Computed values

* ZrSi3O8 (R3m), at 1 GPa: WC volume 20.0 A^3/atom
* Ti3SnO8 (Immm): MACE-MPA-0 (machine-learned potential) volume 11.2 A^3/atom
* ScGa$_{2}$PO$_{7}$ (Cm), -1.5% uniaxial strain parallel to [010]: PET-OMat-S (machine-learned potential) volume 12.1 A^3/atom
* Y$_{3}$Sc$_{4}$N$_{7}$ (R$\bar{3}$m), 29% unlike-species pairs, R$\bar{3}$m ordering: r²SCAN volume 12.8 A^3/atom
* kappa-alumina, +1.2% equibiaxial strain in (010): PET-OMat-S (machine-learned potential) volume 9.4 A^3/atom [experiment: unstrained Al2O3 (Pna21): volume = 8.97 Å³/atom (diffraction)]
* V$_{2}$Sn$_{3}$S$_{8}$Se$_{2}$ (P3m1), -1.5% equibiaxial strain in (0001): PBE+D3(BJ) volume 20.4 A^3/atom
* Pb$_{2}$SeTe (P3m1): PET-MAD-S 1.6 (machine-learned potential) volume 40.5 A^3/atom
* Ir$_{3}$PdGeSi$_{3}$ (Pm): revPBE volume 15.3 A^3/atom
* CsPbI$_{3}$ (cesium lead iodide) (Pm$\bar{3}$m): PBEsol volume 48.5 A^3/atom [experiment: CsPbI3 (Pnma): volume = 47.46 Å³/atom (295 K, diffraction)]
* CsW$_{2}$O$_{6}$ (Fd$\bar{3}$m): PBE volume 15.8 A^3/atom
* HfZrNb$_{2}$O$_{8}$ (P422): PBE volume 11.2 A^3/atom
* 1T-titanium diselenide, pressure: 1.5 GPa: r²SCAN+rVV10 volume 21.2 A^3/atom [experiment: TiSe2 (P-3m1) at ambient pressure: volume = 21.80 Å³/atom (diffraction)]
* LaCu2Si2 (I4/mmm), +3% uniaxial strain along [110]: PBEsol volume 16.8 A^3/atom
* rocksalt tin monosulfide: CHGNet 0.3.0 (machine-learned potential) volume 25.1 A^3/atom [experiment: volume = 24.39 Å³/atom (diffraction)]
* SiO$_{2}$ (silica) (P3$_{1}$21), pressure: 9 GPa: non-SCC DFTB (tight binding) volume 10.3 A^3/atom [experiment: SiO2 (P3221) at ambient pressure: volume = 12.56 Å³/atom (diffraction)]
* LiAgCl2 (P4/mmm): MACE-MPA-0+D3(BJ) (machine-learned potential) volume 19.5 A^3/atom
* ScBa2Cu3O7 (Pmmm), at 2 GPa: MACE-MPA-0 (machine-learned potential) volume 13.0 A^3/atom
* Al$_{2}$AsSb (R3m), +0.75% equibiaxial strain in (0001): PBE+D3 volume 26.7 A^3/atom
* normal spinel magnesium orthostannate, pressure: 5 GPa: PET-OMAD-S+D3(BJ) (machine-learned potential) volume 10.7 A^3/atom
* HfCrN2 (P4/mmm): PBE volume 10.7 A^3/atom
* Sn4Ge9Pb3 (P3m1): PET-OMAD-S (machine-learned potential) volume 28.9 A^3/atom
* CaFeSi2O6 (C2/c), +2% biaxial strain in the (100) plane: PET-OMat-S (machine-learned potential) volume 12.1 A^3/atom [experiment: unstrained CaFeSi2O6 (C2/c): volume = 11.25 Å³/atom (diffraction)]
* Cd$_{3}$Al$_{2}$Ge$_{3}$C$_{2}$ (P$\bar{6}$m2), pressure: 3 GPa: PBEsol volume 17.9 A^3/atom
* InAlO$_{3}$ (Pm$\bar{3}$m), pressure: 2 GPa: revPBE volume 10.4 A^3/atom
* Ni$_{3}$CuAl$_{4}$ (P4/mmm), -1.5% uniaxial strain parallel to [001]: PET-OMat-S (machine-learned potential) volume 12.2 A^3/atom
* YAl$_{3}$O$_{6}$ (C2/m), +1.5% equibiaxial strain in (001): MACE-MPA-0 (machine-learned potential) volume 11.9 A^3/atom
* Gd$_{9}$Co$_{7}$In$_{14}$ (Fm$\bar{3}$m): PBE+U volume 22.6 A^3/atom
* FeSi-type cobalt monosilicide, +2.4% equibiaxial strain in (001): MACE-MPA-0 (machine-learned potential) volume 11.1 A^3/atom
* FeB (iron monoboride) (Pnma), -1.5% uniaxial strain parallel to [100]: PBEsol volume 7.7 A^3/atom [experiment: unstrained FeB (Pnma): volume = 8.23 Å³/atom (300 K, diffraction)]
* Ge$_{4}$Te$_{3}$Se (R3m): PBEsol volume 25.4 A^3/atom
* W$_{4}$S$_{3}$Se$_{4}$Te (P3m1): r²SCAN+D3(BJ) volume 20.1 A^3/atom
* Se4TaY (P-4m2, tetragonal): PBEsol volume 23.6 A^3/atom